DFT results

At the B1WC level, Hg3S2Se in P63mc (+3% biaxial strain in the (0001) plane) shows a calculated band-gap energy of 0.00 eV.
According to MACE-MPA-0 (machine-learned potential), BaAg2 in Cmmm, #65 has a ΘD (elastic) of 162.2 K.
At the HSE06 level, Co4As4Te3Se in R3, #146 (same cell size and shape as Ir4As4Te3Se) shows a calculated band-gap energy of 1.03 eV.
At the r2SCAN level, CaRh3Ge2 in P6/mmm, #191 (-2% [0001] uniaxial strain) (remark: doubtful: the k-mesh, or the interpolation on it, may be too coarse) shows a DOS within ~0.2 eV of EF of 0.293 states/eV per atom.
According to r2SCAN, C16H4I4Sb4 in P-1 (at 1.5 GPa) has a DOS within ~0.4 eV of EF of 0.057 states/eV per atom.
According to LDA, Au2HgSnS2Te2 in Fmm2, #42 (same cell size and shape as Ag2HgSnS2Te2) has a DOS within ~0.2 eV of EF of 0.156 states/eV per atom.
According to B3LYP, SbPTe2S4 in P1, #1 (same cell size and shape as AsPTe2S4) has a calculated band-gap energy of 1.87 eV.
At the PBEsol level, CaBi2ZrO6 in R3, #146 shows a heat of formation of -2.33 eV per atom.
According to HSE06, Pd3S in Cmcm, #63 (-1.5% [100] uniaxial strain) has a calculated band-gap energy of 0.00 eV.
According to PBEsol, RbTlRuF6 in F-43m has a heat of formation of -2.06 eV per atom.
According to r2SCAN, Ni2Pt7 in Fmmm, #69 has a magnetization M of 0.44 μ_B/atom.
According to PBEsol, Pb2TcO4 in I4/mmm, #139 has a calculated band-gap energy of 0.00 eV.
At the HSE06+D3 level, C6H6IP in P21/m (at 1 GPa) shows a lattice parameter a of 7.388 Å, a b of 6.659 Å, a c of 7.099 Å, a ρ of 2.247 g/cc, an average nearest-neighbor distance of 1.246 Å and a distance from phosphorus to the closest atom in its first coordination shell of 1.713 Å.
At the r2SCAN level, GaAl3N4 in R3m, #160 shows a lattice parameter a of 3.113 Å, a c of 30.51 Å, a ρ of 4.023 g/cc and an average nearest-neighbor distance of 1.894 Å.
According to PBEsol, Ni3Fe in I4/mmm, #139 has a C13 of 180.2 GPa, a C33 of 312.3 GPa, a C44 of 147.9 GPa, a largest on-site spin moment of 2.781 Bohr magnetons, a polycrystalline Poisson's ratio ν (Hill average) of 0.294 and a longitudinal acoustic velocity (polycrystalline average) of 6.355 km/s. In the lab, Fe0.25Ni0.75 (Pm-3m) shows an ordered moment of 3.1 μB (single crystal, for Fe, 300 K, atomically ordered, neutron scattering).
According to SevenNet-l3i5 (machine-learned potential), Mg2Cd3ZnO6 in P2/m has a heat of formation of -1.52 eV per atom.
According to r2SCAN+D3(BJ)-ATM+SOC, CIN in R3m, #160 (P = 1 GPa) has a harmonic average of the effective mass of holes over crystal directions of 1.342 m_0.
At the AM05 level, RuZrNbN2 in R3m shows a DOS within ~0.2 eV of EF of 0.563 states/eV per atom.
At the rev-vdW-DF2 level, WCo4 in I4/m, #87 shows a DOS within ~0.2 eV of EF of 1.347 states/eV per atom, an electron spin polarization in an energy window around EF of -23.73 % and a largest on-site spin moment of 0.962 Bohr magnetons.
According to HSE06, SrRu2Ga2 in I4/mmm, #139 has a DOS within ~0.2 eV of EF of 0.863 states/eV per atom.
At the MS0 level, C6H10Cl4N4Pt in P-1, #2 (P = 1.5 GPa) (remark: doubtful) shows a harmonic average of the effective mass of holes over crystal directions of 4.331 m_0.
At the WC level, RbScS2 in P63/mmc shows a calculated Eg (direct) of 2.456 eV.
At the PBEsol level, FeCo2Ga in Fm-3m, #225 (biaxially strained by -0.8% in the (001) plane) shows a DOS within ~0.2 eV of EF of 0.296 states/eV per atom, an avg. Fermi velocity vF of 5.754 10⁵ m/s, an electron spin polarization in an energy window around EF of 45.80 %, a largest on-site spin moment of 2.715 Bohr magnetons, a strain energy Es of 1.161 meV atom⁻¹ and a direction-averaged in-plane stress σip (positive for tension) of -1.888 GPa.
At the HSE06 level, ThMn2Si2 in I4/mmm, #139 (up-up-down magnetic order) shows a DOS within ~0.4 eV of EF of 0.324 states/eV per atom, an electron spin polarization in an energy window around EF of 4.84 % and a largest on-site spin moment of 2.454 Bohr magnetons. Experiment gives ThMn2Si2 (tetragonal, I4/mmm) an ordered moment of 1.75 μB (for Mn).
According to r2SCAN, VPb2 in Fddd, #70 (same cell size and shape as TaPb2) has a DOS within ~0.4 eV of EF of 0.868 states/eV per atom, an electron spin polarization in an energy window around EF of 28.59 % and a largest on-site spin moment of 2.109 Bohr magnetons.
At the r2SCAN level, FeCoNi3 in R3m, #160 (P = 16 GPa) shows a lattice parameter a of 2.423 Å, a c of 29.88 Å, a ρ of 9.540 g/cc, an average nearest-neighbor distance of 2.418 Å, a distance from nickel to the closest atom in its first coordination shell of 2.412 Å and a maximum first-shell Ni–neighbour separation r_max of 2.455 Å.
At the LDA level, SiBiSe3 in R-3, #148 shows a harmonic average of the effective mass of holes over crystal directions of 0.231 m_0.
At the HSE06+D3(BJ) level, C28H30O2S2 in P-1 (remark: doubtful: the cell isn't fully relaxed) shows a V/N of 9.5 A^3/atom. Measurements on C28H30O2S2 (P-1) find a volume of 9.95 Å³/atom (293 K, diffraction).
According to HSE06, Ba3Bi2P4 in C2/c has a calculated Eg (direct) of 1.302 eV.
At the r2SCAN level, PtPdHgIn in Pmmm, #47 (P = 4 GPa) shows a maximum first-shell Pt–neighbour separation r_max of 3.017 Å and a dilatation ΔV/V of -2.506 %.
At the r2SCAN level, SrMg4O5 in C2/m (+4.5% biaxial strain in the (001) plane) shows a CBM effective mass of 0.34 m_0.
According to MACE-MPA-0 (machine-learned potential), In2CoNiSn2 in R3m has a compression modulus of 79 GPa.